First-principles data

rock-salt SnS (Fm-3m) | r²SCAN | V/N: 24.5 Å3/atom [lab value: volume = 24.39 Å³/atom (diffraction)]
hexagonal Mn2IrN (P-6m2) | SevenNet-0 (machine-learned potential) | enthalpy of formation: -0.15 eV/atom
hexagonal LaRhZn (P-62m) | SevenNet-0 (machine-learned potential) | V/N: 21.1 Å3/atom
trigonal NaLi2AcSb2 (P-3m1) | mBEEF | CBM effective mass: 0.42 m_0
hexagonal SrVB4 (P6/mmm), fixed SrTiB4 cell | r²SCAN | ⟨dNN⟩: 2.092 Å | avg. NN distance at the V site (12 neighbors): 2.360 Å
cubic K2OsBr6, under uniaxial strain of -2% in the [111] direction | HSE06 | net magnetization: 0.22 μB/atom
orthorhombic ZrAuSn (Pnma) | MS-B86bl | computed energy band gap: 0.00 eV
trigonal Sn3Se4Te2 (P3m1) | r²SCAN (remark: doubtful: it includes the strain energy of another functional's geometry) | enthalpy of formation: -0.07 eV/atom
monoclinic Zr2FeSi2 (C2/m), under uniaxial strain of -0.5% in the [001] direction | PET-OMat-S (machine-learned potential) | strain energy per atom: 0.251 meV per atom | longitudinal stress in uniaxial tension (+) or compression (−): -1.044 GPa
Pd8AuGe2 (C2/m), +1.5% biaxial strain in the (001) plane | r²SCAN | density of states within about 0.4 eV of the Fermi energy: 0.438 states/eV per atom | strain energy per atom: 3.756 meV per atom | average of the two in-plane principal stresses (tension taken as positive): 2.511 GPa
tetragonal AgCuCdSiTe4 (I-4), (001) in-plane biaxial strain of +1.6%, no out-of-plane cell relaxation | HSEsol | computed Eg (direct): 0.962 eV
monoclinic Au2Ag2Sn (C2/c) | r²SCAN+SOC (remark: doubtful: it includes the strain energy of another functional's geometry) | enthalpy of formation: -0.04 eV/atom
YCoNi3Sn6 (Cm), -1% biaxial strain in the (001) plane | MACE-MPA-0 (machine-learned potential) | strain energy per atom: 1.551 meV per atom | average of the two in-plane principal stresses (tension taken as positive): -1.286 GPa
trigonal CaCu2AsSb (P3m1) | PET-OMat-S (machine-learned potential) (remark: without LO-TO splitting) | highest Γ-point phonon frequency: 233 cm⁻¹
tetragonal Ru2CoAl3 (P4/mmm) | PET-OMat-S (machine-learned potential) | elastic modulus C44: 120.5 GPa | VRH Poisson's ratio: 0.272 | longitudinal wave speed cL in a polycrystal: 6.597 km/s | isotropic aggregate VS: 3.692 km/s | Debye temperature from elastic constants: 520.6 K
hexagonal YGe (P63/mmc), wurtzite starting geometry | HSE06 | computed energy band gap: 0.00 eV [lab value: YGe (Cmcm): band gap = 0 eV (metallic, no gap)]
monoclinic Ag4NiIn3 (P2/m), (100) biaxial strain, ε = +3% | PBEsol | V/N: 18.4 Å3/atom
V3MoC4 (P4/mmm) | r²SCAN | volumetric mass density: 6.612 g/cm3 | ⟨dNN⟩: 2.056 Å | lattice constant a: 2.981 Å | cell length c: 8.388 Å | avg. NN distance at the Mo site (6 neighbors): 2.123 Å
SrS (Pm-3m), at 1.5 GPa | HSE06 | computed energy band gap: 2.67 eV [lab value: SrS (Fm-3m) at ambient pressure: band gap = 4.1 eV (298 K)]
CsPuCO5 (P63/mmc) | HISS | highest spin magnetic moment among all atomic sites: 2.457 μ_B
triclinic C44H34N2S6 (P-1) | r²SCANh | computed Eg (direct): 0.366 eV
rhombohedral Pb3CdSnTe5 (R3m) | r²SCAN | enthalpy of formation: -0.44 eV/atom
monoclinic Pb3Ti2SnO9 (Cm) | revTPSS (remark: doubtful: it includes the strain energy of another functional's geometry) | enthalpy of formation: -2.03 eV/atom
Hf2CoAl4 (Cm) | r²SCAN | V/N: 16.4 Å3/atom